PBEsol run on bismite (Bi2O3) finished: formation energy = -1.2 eV/atom [experiment: formation enthalpy -573.2 kJ/mol, or -1.1882 eV/atom]
HSE06@PBE run on MoSSe, 2D sheet finished: theoretical smallest direct gap = 1.963 eV
r2SCAN+D3(BJ) run on W4S5Se3 (space group Pm, #6), +2% biaxial strain in the (001) plane finished: theoretical smallest direct gap = 1.334 eV
PBEsol run on InScY6N8 (space group R-3m, #166), -3% biaxial strain in the (10-10) plane, other dimensions held finished: mean distance to the nearest neighbour = 2.321 Å, shortest distance from Y to its first shell of neighbours = 2.319 Å, longest distance from Y to its first shell of neighbours = 2.399 Å
LDA run on MnSrSi (space group P4/nmm, #129) (remark: doubtful: it includes the strain energy of another functional's geometry) finished: formation energy = -0.3 eV/atom
PBE run on FeTeS (space group P21/c, #14), -1% uniaxial strain along [010] (remark: doubtful) finished: density of states within about 0.4 eV of the Fermi level = 0.521 states/eV per atom
r2SCAN+D3(BJ) run on GeSn2N4 (space group P21/m) finished: volume = 15 Å³/atom
PBEsol run on brookite TiO2, +0.8% biaxial strain in the (010) plane finished: volume = 11 Å³/atom [experiment: unstrained TiO2 (Pbca): volume 10.72 Å³/atom (diffraction)]
LDA run on NaCl-type SnS finished: longitudinal speed of sound in a polycrystal = 4.581 km/s, transverse speed of sound in a polycrystal = 2.626 km/s, elastic Debye temperature = 304.9 K [experiment: SnS (Pnma): longitudinal speed of sound 3715 m/s (ultrasonic pulse echo), transverse speed of sound 1701 m/s, or 1.701 km/s (ultrasonic pulse echo); SnS (phase not stated): Debye temperature 270 K (80 K)]
GFN1-xTB (tight binding) run on dhcp Ag finished: elastic constant C44 = 23.34 GPa, Poisson's ratio (Hill average) = 0.395, longitudinal speed of sound in a polycrystal = 3.933 km/s, transverse speed of sound in a polycrystal = 1.638 km/s, elastic Debye temperature = 207.0 K [experiment: Ag (Fm-3m): Poisson's ratio 0.38 (bulk), longitudinal speed of sound 3.65 km/s (isotropic), transverse speed of sound 1.59 km/s (polycrystal, 293 K); Ag (fcc, Fm-3m): Debye temperature 225 K]
PET-MAD-S 1.6 (machine-learned potential) run on Ag3As (space group Pmm2, #25), +1% biaxial strain in the (001) plane finished: volume = 18 Å³/atom
PET-OMat-S (machine-learned potential) run on Na5Cl4Br (space group I4/mmm) finished: formation energy = -1.9 eV/atom